hcp Re (P63/mmc): calculated and measured properties

C33
- measured: 682.7 GPa (single crystal, 298 K)
- measured: 717 GPa (hexagonal, single crystal, 293 K, ultrasonic)
- measured: 683 GPa (hcp)
- measured: 683.5 GPa (hexagonal, single crystal, 298 K)
- calculated, r²SCAN+rVV10: 728 GPa
- calculated, PBE0: 781 GPa
- calculated, BEEF-vdW: 661 GPa
- calculated, HSE06 hybrid DFT: 759 GPa
- calculated, r²SCAN+D3: 728 GPa
- calculated, r2SCAN meta-GGA: 710 GPa
- calculated, DFT (PBE): 668 GPa
- calculated, HSEsol: 788 GPa
- calculated, DFT (PBEsol): 713 GPa
- calculated, vdW-DF-cx: 710 GPa
- calculated, DFT-LDA: 734 GPa
- calculated, r²SCANh: 753 GPa
- calculated, revTPSS: 741 GPa
- calculated, RPBE: 649 GPa

Debye temperature
- measured: 430 K (hcp)
- measured: 416 K (low-temperature value)
- measured: 415 K (calorimetric, low-temperature specific heat)
- calculated, B3LYP: 391 K
- calculated, HSE06+D3: 428 K
- calculated, HSEsol: 420 K
- calculated, PBE0: 417 K
- calculated, r²SCAN+D3: 401 K
- calculated, BLYP: 364 K
- calculated, r2SCAN meta-GGA: 398 K
- calculated, DFT (PBE): 391 K
- calculated, DFT-LDA: 410 K
- calculated, revPBE: 387 K
- calculated, HSE06 hybrid DFT: 410 K
- calculated, PBE+D3: 402 K
- calculated, vdW-DF2: 363 K
- calculated, DFT (PBEsol): 403.3 K

Melting point
- measured: 3200 °C, or 3473 K (hexagonal)
- calculated, r2SCAN meta-GGA: 2731 K
- calculated, DFT (PBEsol): 3150 K

C66
- measured: 171.4 GPa (hexagonal, single crystal, 298 K)
- calculated, PBE0: 235 GPa
- calculated, r²SCANh: 204 GPa
- calculated, vdW-DF2: 146 GPa
- calculated, r2SCAN meta-GGA: 182 GPa
- calculated, HSE06+D3: 223 GPa
- calculated, HSE06 hybrid DFT: 213 GPa
- calculated, B3LYP: 201 GPa
- calculated, DFT (PBE): 172 GPa
- calculated, DFT-LDA: 188 GPa
- calculated, r²SCAN+D4: 180 GPa
- calculated, r²SCAN+D3: 182 GPa
- calculated, revPBE: 169 GPa
- calculated, BEEF-vdW: 173 GPa
- calculated, DFT (PBEsol): 183 GPa

Resistivity at 300 K
- measured: 18.6 μΩ cm (hcp)
- measured: 17.2 μΩ cm (polycrystal, 273 K, handbook value)
- measured: 19.1 μΩ cm (hexagonal, 293 K)
- measured: 19.3 μΩ cm (293 K, handbook value)
- calculated, PBEsol + spin-orbit coupling: 14 μΩ cm
- calculated, r2SCAN meta-GGA: 15 μΩ cm
- calculated, DFT (PBEsol): 12.5 μΩ cm

C44
- measured: 168.5 GPa (hexagonal, single crystal, 293 K, ultrasonic)
- measured: 162.5 GPa (single crystal, 298 K)
- calculated, PBE+D3: 165 GPa
- calculated, PBE0: 142 GPa
- calculated, r²SCAN+D3: 162 GPa
- calculated, DFT (PBE): 155 GPa
- calculated, r²SCANh: 157 GPa
- calculated, r²SCAN0: 138 GPa
- calculated, PET-OMAD-S (machine-learned potential): 132.5 GPa
- calculated, HSE06+D3: 173 GPa
- calculated, r2SCAN meta-GGA: 157 GPa
- calculated, HSE06 hybrid DFT: 149 GPa
- calculated, DFT-LDA: 178 GPa
- calculated, rev-vdW-DF2: 160 GPa
- calculated, DFT (PBEsol): 172.4 GPa
- calculated, r²SCAN+rVV10: 161 GPa

Electron-phonon coupling
- measured: 0.46 (by McMillan's formula, McMillan formula from Tc and Debye temperature)
- calculated, DFT (PBEsol): 0.675
- calculated, PBEsol + spin-orbit coupling: 0.52
- calculated, linear response in r²SCAN: 0.83
- calculated, r2SCAN meta-GGA: 0.83

Lattice constant a
- measured: 2.761 Å (hcp, 293 K)
- calculated, DFT (PBE): 2.774 Å
- calculated, vdW-DF-cx: 2.756 Å
- calculated, HSEsol: 2.734 Å
- calculated, DFT-LDA: 2.737 Å
- calculated, r²SCAN+D4: 2.753 Å
- calculated, PBE0: 2.75 Å
- calculated, HSE06+D3: 2.724 Å
- calculated, B3LYP: 2.783 Å
- calculated, BLYP: 2.813 Å
- calculated, r²SCAN0: 2.739 Å
- calculated, HSE06 hybrid DFT: 2.748 Å
- calculated, r²SCAN+D3: 2.75 Å
- calculated, vdW-DF3-opt2: 2.764 Å
- calculated, DFT (PBEsol): 2.751 Å

C13
- measured: 206 GPa (single crystal, 300 K)
- measured: 195.9 GPa (hexagonal, single crystal, 293 K, ultrasonic)
- calculated, EAM (force field): 234 GPa
- calculated, vdW-DF-cx: 231 GPa
- calculated, PBE+D3: 223 GPa
- calculated, PBE0: 214 GPa
- calculated, HSE06+D3: 239 GPa
- calculated, BEEF-vdW: 205 GPa
- calculated, r²SCAN+D3: 233 GPa
- calculated, DFT-LDA: 244 GPa
- calculated, DFT (PBE): 216 GPa
- calculated, optB88-vdW: 219 GPa
- calculated, r2SCAN meta-GGA: 228 GPa
- calculated, HSE06 hybrid DFT: 228 GPa
- calculated, DFT (PBEsol): 241.5 GPa
- calculated, rVV10: 202 GPa

Volume
- measured: 14.71 Å³/atom (diffraction)
- calculated, EAM (force field): 14.71 Å³/atom
- calculated, DFT (PBE): 14.93 Å³/atom
- calculated, r²SCAN, at 300 K with vibrations: 14.78 Å³/atom
- calculated, DFT-LDA: 14.34 Å³/atom
- calculated, r²SCAN0: 14.41 Å³/atom
- calculated, PBE0: 14.56 Å³/atom
- calculated, HSE06 hybrid DFT: 14.53 Å³/atom
- calculated, r2SCAN meta-GGA: 14.7 Å³/atom
- calculated, optB88-vdW: 14.99 Å³/atom
- calculated, optB86b-vdW: 14.77 Å³/atom
- calculated, DFT (PBEsol): 14.56 Å³/atom
- calculated, MS2: 14.46 Å³/atom
- calculated, vdW-DF-cx: 14.62 Å³/atom
- calculated, vdW-DF2: 15.94 Å³/atom